SevenNet-0 (machine-learned potential) gives ZnAl4Si in I41/amd (remark: without LO-TO splitting) a highest Γ-point phonon frequency of 291 cm⁻¹.

DFT-PBEsol gives RbMgInCl6 in P312 (lattice parameters set to RbMgBiCl6 values) (remark: without LO-TO splitting) a highest Γ-point phonon frequency of 274 cm⁻¹.

DFT-r2SCAN predicts that W2Co in Fmmm (remark: without LO-TO splitting) has a highest Γ-point phonon frequency of 242 cm⁻¹.

DFT-PBEsol gives Zr2TaIr in P42/mmc (remark: without LO-TO splitting) a highest Γ-point phonon frequency of 279 cm⁻¹.

rVV10 gives SnC2N2S2 in P-1 (remark: without LO-TO splitting) a highest Γ-point phonon frequency of 2072 cm⁻¹.

DFT-r2SCAN predicts that SrCaIr2Fe2Sn4 in C222 (remark: not the ground state; without LO-TO splitting) has a highest Γ-point phonon frequency of 232 cm⁻¹.

DFT-PBEsol predicts that Al3BN2Sb2 in P3m1 (remark: without LO-TO splitting) has a highest Γ-point phonon frequency of 977 cm⁻¹.

DFT-HSE06 gives Zn4SSeTe2 in Cm (remark: without LO-TO splitting) a highest Γ-point phonon frequency of 293 cm⁻¹.

DFT-r2SCAN gives MgAl2Te4 in P-42m (remark: without LO-TO splitting) a highest Γ-point phonon frequency of 358 cm⁻¹.

DFT-PBEsol gives Cs2AgInCl6 double perovskite (remark: without LO-TO splitting) a highest Γ-point phonon frequency of 276 cm⁻¹. As measured, it has a highest zone-centre phonon of 298 cm⁻¹ (powder, Raman spectroscopy).

rev-vdW-DF2 gives Ba2SrIn in P4/mmm (remark: without LO-TO splitting) a highest Γ-point phonon frequency of 93 cm⁻¹.

DFT-r2SCAN gives Zr8Pt2AgAu in I4/mmm (-2.4% equibiaxial strain in (100)) (remark: without LO-TO splitting) a highest Γ-point phonon frequency of 240 cm⁻¹.

DFT-PBEsol gives Ba2MgAl7 in P-4m2 (remark: without LO-TO splitting) a highest Γ-point phonon frequency of 342 cm⁻¹.

DFT-PBEsol gives MgCN2 in P63/mmc (pressure: 3 GPa) (remark: without LO-TO splitting) a highest Γ-point phonon frequency of 2302 cm⁻¹.

SevenNet-0 (machine-learned potential) predicts that Sr4ZnIn in P4/mmm (uniaxially strained by -1.2% along [001]) (remark: without LO-TO splitting) has a highest Γ-point phonon frequency of 95 cm⁻¹.

DFT-HSE06 predicts that Si4GeSn3 in Pmm2 (pressure: 1 GPa) (remark: without LO-TO splitting) has a highest Γ-point phonon frequency of 451 cm⁻¹.

DFT-r2SCAN predicts that tetragonal ZrOS (remark: without LO-TO splitting) has a highest Γ-point phonon frequency of 571 cm⁻¹.

DFT-PBEsol gives CaZnAuAl in Cmc21 (remark: without LO-TO splitting) a highest Γ-point phonon frequency of 274 cm⁻¹.

PET-OMAD-S (machine-learned potential) predicts that In2AlBAs4 in Amm2 (remark: without LO-TO splitting) has a highest Γ-point phonon frequency of 531 cm⁻¹.

vdW-DF3-opt2 predicts that Au2HgSiTe4 in I-42m (remark: without LO-TO splitting) has a highest Γ-point phonon frequency of 316 cm⁻¹.

PET-OMat-S+D3(BJ) (machine-learned potential) gives Li2TeI6 in R-3 (remark: without LO-TO splitting) a highest Γ-point phonon frequency of 244 cm⁻¹.

DFT-r2SCAN gives Ba3Mg2Cu2P4 in P-3m1 (lattice parameters set to Ba3Mg2Cu2As4 values) (remark: without LO-TO splitting) a highest Γ-point phonon frequency of 331 cm⁻¹.

rVV10 predicts that Ti2Sn3S10 in P-3m1 (remark: without LO-TO splitting) has a highest Γ-point phonon frequency of 351 cm⁻¹.

BEEF-vdW gives In3Al2AsSb4 in R3m (pressure: 4.5 GPa) (remark: without LO-TO splitting) a highest Γ-point phonon frequency of 363 cm⁻¹.